[r²SCAN+SOC] Ti3Ir (Cmcm, #63): mean atomic volume = 15.6 Å³ per atom; vs measured: Ti3Ir (Pm-3n): volume 15.71 Å³/atom (diffraction)